When a gallium dopant on a silicon site (Ga_Si) in cubic Cr3Si (space group #223) (x_Ga = 25%) is calculated with r2SCAN meta-GGA, the density of states within about 0.4 eV of the Fermi energy is 0.681 states/eV per atom. When tetragonal ordered Ba0.8Sr0.2 (space group #87) is calculated with DFT (PBEsol), the formation enthalpy is 0.00 eV/atom. We ran DFT-LDA on a copper dopant on a zinc site (Cu_Zn) (site 3 of 3) in monoclinic ordered Mg0.4Zn0.6O (space group #8) (site fraction 1/9) and found that its calculated largest Eg near the Fermi energy is 0.969 eV and its calculated energy gap between occupied and unoccupied states is 0.000 eV. Measurements on Mg0.4Zn0.6O (alloy, wurtzite, P63mc) find an optical gap of 4.35 eV (film, 298 K, approximate, excitonic absorption edge, barrier layers, optical transmittance). We ran rSCAN on the (11-20) surface of Cu2SeBr (space group R3m) (5.8 Å film) and found that its calculated bandgap energy is 0.00 eV. We ran DFT (PBE) on a neutral nitrogen vacancy defect (Vac_N) (next to 3 Ge and 1 Si) in cubic ordered Ge2.5Si0.5N4 (space group #216) (28-atom supercell) and found that its average outward relaxation of the first-neighbor shell around the defect is 0.025 Å and its maximum host-atom displacement Δr_max is 0.079 Å. We ran r2SCAN meta-GGA on the (010) face of pyrite-type PdSe2 (9.4 Å thick layer) (remark: doubtful) and found that its density of states within about 0.2 eV of the Fermi energy is 0.449 states/eV per atom. We ran DFT (PBEsol) on the (0001) surface of Sc2O3 (space group P-3m1) (11.1 Å film) and found that its ionization potential (IP) is 7.03 eV. We ran PET-OMat-S (machine-learned potential) on the (11-20) face of rhombohedral PbSiGe2 (space group #160) (12.7 Å thick layer) and found that its surface energy per unit area is 0.51 J m⁻². We ran HSE06 hybrid DFT on a germanium dopant on a gallium site (Ge_Ga) in rhombohedral GaInS3 (space group #155) (x_Ge = 25%) (remark: doubtful: the moment doesn't fit the electron count, so bands are partly filled on this k-mesh) and found that its calculated largest Eg near the Fermi energy is 0.424 eV, its calculated energy gap between occupied and unoccupied states is 0.000 eV, its total spin moment ms of the cell is 0.734 Bohr magnetons and its max. atomic spin moment ms is 0.158 Bohr magnetons. When undoped GaInS3 (P61) is measured, the band gap is 2.73 eV (imaging spectroscopic ellipsometry). When a carbon dopant on a nitrogen site (C_N) in hexagonal InN (x_C = 25%) is calculated with PBE0, the calculated energy gap between occupied and unoccupied states is 0.000 eV. When Sn14GeC (space group F-43m) is calculated with DFT-LDA, the bulk modulus is 50 GPa. We ran rev-vdW-DF2 on a gold dopant on a mercury site (Au_Hg) in trigonal Tl2HgC2 (space group #164) (x_Au = 14.3%) and found that its length of lattice vector a is 3.549 Å, its unit-cell parameter c is 8.542 Å, its mean distance between the dopant and its 6 nearest neighbours is 2.198 Å and its per-atom volume change ΔV/V0 is -0.606 %. We ran DFT (PBE) on the (010) surface of GeSe2 (space group Fdd2) (16.1 Å film) and found that its mean nearest-neighbour (NN) spacing is 2.400 Å, its film thickness (nucleus to nucleus) is 14.63 Å and its minimum nearest-neighbour distance is 2.375 Å. When the (101) face of φ-In2Ag (space group #140) (6.6 Å thick layer) is calculated with r2SCAN meta-GGA (remark: doubtful: it includes the strain energy of another functional's geometry), the surface energy per unit area is 0.56 J m⁻². We ran DFT (PBE) on a freestanding sheet of Si (remark: doubtful) and found that its WF is 4.59 eV. We ran PBE+D3(BJ) on a germanium dopant on a nitrogen site (Ge_N) (site 1 of 2) in β-Si3N4 (site fraction 1/16) (remark: doubtful) and found that its total spin moment ms of the cell is 0.500 Bohr magnetons and its max. atomic spin moment ms is 0.159 Bohr magnetons. We ran DFT (PBEsol) on the (11-20) surface of CdPbSSe (space group R3m) (4.1 Å film) and found that its electron affinity is 3.35 eV. When the (100) surface of SiGe (space group I-4m2) (3.9 Å film, hydrogen-capped) is calculated with DFT (PBEsol), the electron affinity is 3.02 eV. When a freestanding sheet of trigonal ScLaTe3 (space group #156) (1 layer thick) is calculated with HSE06 hybrid DFT, the calculated direct band gap is 1.923 eV. We ran DFT (PBE) on a bismuth dopant on a silicon site (Bi_Si) (next to 4 Si) in cubic ordered Sn0.125Si0.875 (space group #215) (site fraction 1/28) and found that its length of lattice vector a is 5.656 Å, its mean distance between the dopant and its 4 nearest neighbours is 2.705 Å and its per-atom volume change ΔV/V0 is 2.297 %. When HfZrB4 (space group Immm) is calculated with DFT (PBEsol), the calculated bandgap energy is 0.00 eV. We ran EAM (force field) on orthorhombic Al2CuAg2 (space group #71) (remark: doubtful: it relaxed to a cell whose proportions differ from the given one's by over 8%) and found that its lowest zone-centre optic mode frequency (negative when imaginary) is 60.89 cm^-1. We ran HSE06@PBE on a freestanding sheet of alpha-GeSe (number of layers: 2) and found that its calculated bandgap energy is 1.43 eV. In the lab, GeSe (Pnma) shows a band gap of 1.26 eV (nanostructure, 4 layers, diffuse reflectance). We ran DFT (PBE) on the (110) face of tetragonal AlInCuMn (space group #99) (8.4 Å thick layer) and found that its magnetic moment per atom is 0.79 Bohr magnetons per atom.